First-principles data

KSnF3 in Pmmn was studied in r2SCAN+rVV10, where its calculated band gap equals 3.76 eV.
Within DD-r2SCANH with spin-orbit coupling, K2NiF4-type Rb2MgF4 in I4/mmm is found to have a calculated band gap of 12.18 eV.
Within DD-r2SCANH with spin-orbit coupling, MoHf<sub>2</sub>Li<sub>10</sub>N<sub>8</sub> in C2/m is found to have a calculated band gap of 3.58 eV.
Within HSE06, LiICl<sub>2</sub> in R-3m is found to have a calculated band gap of 1.72 eV.
AlInBi<sub>2</sub>Se<sub>6</sub> in P3m1 was studied in optB86b-vdW, where its calculated band gap equals 0.71 eV.
mackinawite (FeS) in P4/nmm was studied in HSE06, where its calculated band gap equals 1.83 eV. Measurements on FeS (hexagonal troilite, P-62c) find a band gap of 0.04 eV.
Within DD-r2SCANH with spin-orbit coupling, Cd2B2O5 in P-1 is found to have a calculated band gap of 5.98 eV.
NaAs<sub>4</sub>O<sub>6</sub>Cl in C2/m was studied in r2SCAN+rVV10, where its calculated band gap equals 3.88 eV.
ordered RuIn<sub>0.5</sub>Ga<sub>1.5</sub> in C2 was studied in r2SCAN, where its calculated band gap equals 0.08 eV.
zinc monoxide in Pm-3n was studied in HSE06, where its calculated band gap equals 2.70 eV. In experiments on ZnO (wurtzite, P63mc), the band gap is 3.37 eV.
Cd<sub>5</sub>Au<sub>2</sub>Ti<sub>2</sub> in I4/mmm was studied in r2SCAN+rVV10, where its calculated band gap equals 0.00 eV.
Within HSE06, B1 thorium(IV) carbide is found to have a calculated band gap of 0.00 eV. When it is measured, the band gap is 0 eV (a metal, no gap).
Sn<sub>2</sub>KI<sub>5</sub> in I4/mcm was studied in HSE06, where its calculated band gap equals 2.00 eV.
Rb2K2Nb2O7 in P-3m1 was studied in r2SCAN+rVV10, where its calculated band gap equals 3.51 eV.
MgBeC<sub>2</sub>N<sub>4</sub> in C222 was studied in HSE06, where its calculated band gap equals 5.03 eV.
Within r2SCAN, WRu2B5 in P3m1 is found to have a calculated band gap of 0.00 eV.
Within DD-r2SCANH with spin-orbit coupling, caesium hafnium chloride in Fm-3m is found to have a calculated band gap of 7.27 eV. As measured, it has an optical gap of 5.6 eV (powder, photoluminescence excitation maximum of the intrinsic 375 nm emission).
Within DD-r2SCANH with spin-orbit coupling, Pb<sub>2</sub>NaBr<sub>5</sub> in I4/mcm is found to have a calculated band gap of 3.79 eV.
Within G0W0 with spin-orbit coupling, rubidium auride in Pm-3m is found to have a calculated band gap of 1.31 eV.
Within HSE06, Cd6Ga7Nb3O24 in R-3c is found to have a calculated band gap of 3.52 eV.
Within r2SCAN, Co<sub>4</sub>ScYSi<sub>4</sub> in P4/mmm is found to have a calculated band gap of 0.00 eV.
Rb<sub>3</sub>NO<sub>2</sub>Br<sub>2</sub> in P1 was studied in DD-r2SCANH with spin-orbit coupling, where its calculated band gap equals 7.27 eV.
Within G0W0 with spin-orbit coupling, Sr<sub>2</sub>SbBr in R-3m is found to have a calculated band gap of 1.85 eV.
Within G0W0 with spin-orbit coupling, RbSb3O4I2 in P1 is found to have a calculated band gap of 3.98 eV.